MgZnO2 (space group P3m1) by B3LYP => calculated smallest direct gap 3.751 eV [observed: MgZnO2 (alloy, P63mc): band gap = 4.5 eV (film)]
lanthanum scandium aluminum oxide (LaScAl2O6) (space group Imm2, no. 44) by PBEsol => mean electron effective mass 1.60 electron masses